| formula | space group | system | experiment | method | remark | result |
|---|---|---|---|---|---|---|
| LiCoF4 | P21/c | - | volume = 10.61 Å³/atom (diffraction) | MACE-MPA-0 (machine-learned potential) | not the ground state | volume per atom 11.7 Å3/atom |
| ordered Ge0.5Si1.5C3 | Cm | -2.4% (010) biaxial strain | - | PBE | - | volume per atom 9.7 Å3/atom |
| Sc2InGaO6 | R3 | -1.5% biaxial strain in the (0001) plane | - | PET-OMat-S (machine-learned potential) | - | E_strain 5.627 meV/atom; average of the two in-plane principal stresses (tension taken as positive) -5.256 GPa |
| ordered W0.75Mo0.25S2 | Imm2 | ε_biax = +1.6% in the (010) plane, all other strains zero | - | PBE+D3(BJ) | - | hole conductivity effective mass (directional harmonic mean) 0.628 m_0; E_strain 7.746 meV/atom; average of the two in-plane principal stresses (tension taken as positive) 4.519 GPa |